Within PET-OMat-S (machine-learned potential), a neutral selenium vacancy defect (Vac(Se)) (site 3 of 3) in W2Se3Te (P3m1, trigonal) (24-site supercell, all Δμ = 0 relative to the elemental phases) (remark: doubtful: it includes the strain energy of another functional's geometry) is found to have a formation energy of 3.16 eV.

Within PBE+D3(BJ), a nanosheet of HfSeTe (P3m1, trigonal) (5-layer slab) is found to have an electronic DOS g(E_F) of 0.240 states/eV per atom.

A neutral aluminum vacancy defect (Vac(Al)) in InAlSb2 (P3m1, trigonal) (36 atoms/cell) was studied in PBEsol, where its mean radial displacement of the defect's first coordination shell (positive outward) equals -0.377 angstrom and its largest atomic shift in the host crystal equals 1.132 angstrom.

Within PBE, the (010) surface of orthorhombic CoTe2 (Pnnm) (12.6 Å film) (remark: doubtful) is found to have a magnetic moment per atom of 0.00 μB per atom.

Within PBE, a nanosheet of Sn4Se3STe4 is found to have a formation energy per atom of -0.20 eV atom⁻¹.

Within r2SCAN+rVV10, HfSn3S8 (P2/m) is found to have a calculated largest energy gap near the Fermi level of 0.377 eV and a calculated HOMO-LUMO gap of 0.377 eV.

Within optB86b-vdW, a nanosheet of PbSiAs2 (R3m, rhombohedral) (1-layer) (remark: doubtful) is found to have a conduction band minimum below the vacuum level of 3.71 eV.

The (001) surface of Ru2GeSi (P21, monoclinic) (film 9.5 angstroms in thickness) was studied in LDA, where its calculated energy band gap equals 0.00 eV. As measured, bulk RuSi0.5Ge0.5 (alloy, P213) has a band gap of 0.2 eV (electrical transport).